HSE predicts that YPd2Al intermetallic (space group P6_3/mmc) (+2% biaxial strain in the (0001) plane) has a DOS near EF (about ±0.2 eV) of 0.479 states/eV per atom and an average in-plane normal stress (+ tensile, − compressive) of 3.485 GPa.
r²SCAN gives In5N2PAs2 (space group R3m) a DOS near EF (about ±0.2 eV) of 0.077 states/eV per atom.
r²SCAN predicts that Pd5Mn2Sb (palladium manganese antimonide) (space group I4/mmm) has a total magnetic moment per atom of 0.00 μB/atom.
GW (G0W0 from PBEsol) gives P2OS2 (space group C2/m) a calculated band gap Eg of 1.90 eV.
r2SCAN+rVV10 gives MoSiO2 (space group P3m1) a DOS near EF (about ±0.2 eV) of 0.341 states/eV per atom and a mean magnitude of the group velocity on the Fermi surface of 5.507 10⁵ m/s.
rVV10 predicts that C2N2Te3 (space group Pnma) (+2.4% biaxial strain in the (100) plane) has a volume of 26.2 Å³/atom.
PET-OMat-S (machine-learned potential) predicts that Pt2Re2Se5Te3 (space group P3m1) (remark: doubtful: it includes the strain energy of another functional's geometry) has a formation energy from the elements of 0.04 eV per atom.
r²SCAN predicts that MnReIr8 (space group P4/m) (spins 120° spiral) (remark: doubtful) has a relative total energy (ferromagnetic start = 0) of 11.38 meV per Mn atom.
rMS-RPBEl predicts that Cd3Al2P4 (cadmium aluminum phosphide) (space group C2/c) (on the lattice of Ca3Al2P4) has a calculated smallest direct gap of 1.126 eV.
HSE predicts that Mg4Au3Al (space group R-3m) has a calculated band gap Eg of 0.00 eV.
r2SCAN+D3(BJ) predicts that C2N2S2Se (space group Pnma) (+3.6% biaxial strain in the (001) plane) has a lattice constant a of 9.995 angstrom, a b-axis length of 13.37 angstrom, a cell length c of 4.167 angstrom, a mass density of 2.327 g cm⁻³, a nearest-neighbor distance averaged over all atoms of 1.462 angstrom and a minimum first-shell coordination distance d_min of C of 1.163 angstrom. Measurements on C2N2S2Se (Pnma) find a = 9.87, b = 13.03, c = 4.44 Å (diffraction, on the paper's own axes).
HSE gives La3Cu2Zn4 intermetallic (space group C2/m) a formation energy from the elements of -0.30 eV per atom.
MACE-MPA-0 (machine-learned potential) gives CaF2 (space group Fm-3m) (+1.5% biaxial strain in the (110) plane) an energy relative to the unstrained structure of 2.240 meV atom⁻¹ and an average in-plane normal stress (+ tensile, − compressive) of 1.668 GPa.
r²SCAN gives Sc3GaN2 (space group P63/mmc) a formation energy from the elements of -1.67 eV per atom.
M08-SO gives Ba2HfZrF12 (barium hafnium zirconium fluoride) (space group C222) (+1% biaxial strain in the (100) plane) a calculated band gap Eg of 12.28 eV.
DD-r2SCANH gives carbon bisulfide (CS2) (space group P4_2/mnm) a calculated band gap Eg of 5.78 eV.
r²SCAN predicts that Sc2Co3Si (scandium cobalt silicide) (space group P6_3/mmc) has a bulk modulus K of 168 GPa.
r²SCAN gives cubic strontium tin oxide (space group Pm-3m) (+1.5% biaxial strain in the (111) plane) an effective mass of electrons of 0.21 m_e.
GGA-PBEsol gives Pd3Fe (space group P63/mmc) a volume of 14.1 Å³/atom.
r²SCAN predicts that SBN50 (BaSrNb4O12) (space group P2/m) has a calculated band gap Eg of 3.08 eV. In the lab, Sr0.5Ba0.5Nb2O6 (tetragonal tungsten bronze, P4bm) shows a band gap of 3.26 eV (ceramic, spectroscopic ellipsometry).
GGA-PBEsol gives AgSbH6 (space group I4/mmm) a volume of 12.8 Å³/atom.
HSE gives NaAl2S3I (space group Cm) a calculated band gap Eg of 3.41 eV.
HSE predicts that MgAg2SnSe4 (magnesium silver tin selenide) (space group I-42m) (+1.5% biaxial strain in the (110) plane, other dimensions held) has a calculated smallest direct gap of 1.026 eV, an energy relative to the unstrained structure of 3.908 meV atom⁻¹ and an average in-plane normal stress (+ tensile, − compressive) of 1.484 GPa.
vdW-DF2 gives TiNbMoCu intermetallic (space group Pmmm) (+1.5% biaxial strain in the (001) plane) a volume of 17.0 Å³/atom.
HSE predicts that BaMgYTaO6 (space group F-43m) has an effective mass of electrons of 0.69 m_e.
PET-OMat-S (machine-learned potential) predicts that NaFe2Sb2 (sodium iron antimonide) (space group I4/mmm) has a frequency of the lowest Γ-point optical mode (negative values denote imaginary frequencies) of 68.82 cm-1.
SevenNet-l3i5 (machine-learned potential) predicts that SrHOCl (space group P3m1) has a volume of 19.3 Å³/atom.
HSE predicts that Ba3SrGe2O6 (space group P-3m1) (-2% biaxial strain in the (10-10) plane) has a calculated band gap Eg of 3.18 eV.
r²SCAN predicts that CrFe2Ni5 intermetallic (space group I4/mmm) (remark: doubtful: it relaxed to a cell whose proportions differ from the given one's by over 8%) has a formation energy from the elements of 0.03 eV per atom.
r²SCAN gives Ba2GaSe4 (barium gallium selenide) (space group P2_1/c) a calculated band gap Eg of 1.37 eV. In the lab, Ba2GaSe4 (P21/c) shows a band gap of 1.63 eV (UV/vis/NIR diffuse reflectance).
GGA-PBEsol predicts that Nb2Ni2In intermetallic (space group P4/mbm) has a volume of 15.2 Å³/atom.
r²SCAN predicts that CaZn2As2 (calcium zinc arsenide) (space group P4/nmm) (remark: doubtful) has a DOS near EF (about ±0.2 eV) of 0.233 states/eV per atom.